Task: estimate the PBE+D3(BJ) result for SnHfS4 [P3m1].
Answer: computed smallest direct gap 1.604 eV

Q: What does HSE06@PBE give for BiSbSeTe2 [Cm] (uniaxial [100] strain of -2.4%)?
A: The computed smallest direct gap is 0.364 eV.

Task: estimate the B3LYP result for anatase TiO2 (biaxial ε∥ = +0.8%, (100) plane).
Answer: computed smallest direct gap 4.123 eV
Experiment gives unstrained TiO2 (anatase, I41/amd) a smallest direct gap of 3.98 eV (experiment quoted from earlier work).

Task: estimate the PBE0@PBE result for β-SiBr4 (under 1 GPa).
Answer: computed smallest direct gap 6.225 eV

Q: What does r2SCAN give for Mg2OsH6 [Fm-3m] (-1% biaxial strain in the (111) plane)?
A: The computed smallest direct gap is 3.792 eV.

Q: What does LDA give for rock salt RbBr?
A: The computed smallest direct gap is 4.181 eV.
Measurements on it find a band gap of 7.5 eV (at an uncertain temperature).

Task: estimate the GW (G₀W₀@PBE) result for GeSi3 [R3m].
Answer: computed smallest direct gap 1.674 eV

Task: estimate the HSE06@PBE result for C-type La2O3.
Answer: computed smallest direct gap 5.304 eV
Measurements on La2O3 (C-form, Ia-3) find an optical gap of 5.6 eV (film, onset of strong absorption, UV absorption edge).

Q: What does HSE06@PBE give for BaSrMg4Bi4 [P-3m1] (+1.2% uniaxial strain along [1-100])?
A: The computed smallest direct gap is 0.948 eV.

Task: estimate the HSE06@PBE result for a freestanding sheet of Mo3SSe3Te2 (strained +0.5% along both in-plane axes).
Answer: computed smallest direct gap 1.906 eV

Q: What does HSE06@PBE give for NaLiAl2O4 [C2/m] ([001]–[010] shear strain: +2.4%)?
A: The computed smallest direct gap is 7.410 eV.

Task: estimate the HSEsol result for CaPbTi2O6 [Pmm2].
Answer: computed smallest direct gap 4.307 eV